First-principles data

| Formula | Space group | Case | Method | Remark | Result | experiment |
|---|---|---|---|---|---|---|
| CuWTi | - | slab cut parallel to the (100) plane, film thickness ~8 Å, plane indexed on the ordered lattice | N12 | - | E_vac − E_F 3.5 eV | - |
| TiSe₂ (titanium(IV) selenide) | Fd3̄m, no. 227 | (0 0 1) surface plane, 10.0 Å thick | PBEsol | - | calculated band-gap energy 0.0 eV | bulk TiSe2 (1T, normal state (1x1x1), P-3m1): band gap = 0.08 eV (300 K, ARPES) |
| SnC5Si2 | I-4 | - | r2SCAN | - | density ρ 4.750 g/cc; average nearest-neighbour interatomic distance 1.768 angstrom; a 4.349 angstrom; c 8.683 angstrom; mean interatomic distance between carbon and its 4 nearest neighbouring atoms 1.845 angstrom | - |
| Co3Si2 | P-3m1 | (10-10) surface, 9.7 Å film | PET-OMat-S (machine-learned potential) | - | surface formation energy 2.7 J/m2 | - |
| IrSr₂O₃ | - | slab cut parallel to the (100) plane, film thickness ~7 Å, plane indexed on the ordered lattice, Cu replacing the outermost Ir atoms | PBEsol | - | average nearest-neighbour interatomic distance 2.068 angstrom; vertical distance between the top and bottom atoms 5.482 angstrom; d_NN between a substituted site and the rest of the film 1.911 angstrom | - |
| Si2CGe | Fmm2 | (100) surface, 12.2 Å film | r2SCAN | - | average nearest-neighbour interatomic distance 1.909 angstrom; film thickness (nucleus to nucleus) 10.88 angstrom; minimum interatomic distance 1.787 angstrom | - |
| NiZrGe | P4/nmm, no. 129 | (1 0 0) surface plane, 13.3 Å thick | PBEsol | - | near-Fermi-level density of states (DOS, window half-width ≈ 0.2 eV) 0.751 states/eV per atom | - |
| ε-iron monosilicide | P2₁3, no. 198 | In at the Fe position (In_Fe), on 1 of 16 sublattice sites | rVV10 | doubtful: the moment doesn't fit the electron count, so bands are partly filled on this k-mesh | total spin magnetic moment of the cell 1.415 μ_B; highest spin magnetic moment among all atomic sites 0.284 μ_B | - |
| FeK₃O₂ | P4₁2₁2, no. 92 | N at the O position (N_O), on 1 of 8 sublattice sites | BLYP+U | doubtful: the moment doesn't fit the electron count, so bands are partly filled on this k-mesh | total spin magnetic moment of the cell 11.97 μ_B; highest spin magnetic moment among all atomic sites 3.015 μ_B | - |
| In₂Ni₄TiZr₃Sb₂ | C2, no. 5 | - | PBEsol | - | excess enthalpy over a mechanical mixture of I4̄2d Ti₂Ni₂InSb and I4̄2d Zr₂Ni₂InSb 10.95 meV per atom | - |
| Ga₂RhRu | P4/mmm, no. 123 | neutral Rh-on-Ga antisite (Rh_Ga), 32-atom host supercell | r2SCAN | - | near-Fermi-level density of states (DOS, window half-width ≈ 0.4 eV) 0.436 states/eV per atom | - |
| PtLi₂Br₆ | P3̄1m, no. 162 | - | LDA | doubtful: it includes the strain energy of another functional's geometry | ΔE_f -1.2 eV per atom | - |
| Ga₃Ni₂Ca₃ | C2/m, no. 12 | (0 1 0) surface plane, 4.1 Å thick | r2SCAN | - | E_vac − E_F 2.4 eV | - |
| YNa₂KCl₆ | R3, no. 146 | neutral Na monovacancy (V_Na) (site 1 of 2), 30-atom cell, chemical potentials of the pure elements | PBEsol | - | E_form 4.9 eV | - |
| In₃Pd₂Ca₃Ge | P6̄2m, no. 189 | (101̄0) surface plane, 19.7 Å thick | HSE12s | doubtful: it includes the strain energy of another functional's geometry | surface formation energy 0.8 J/m2 | - |
| AuTa₃ | P4/mmm, no. 123 | - | HSE06 | doubtful: it includes the strain energy of another functional's geometry | ΔE_f 0.0 eV per atom | - |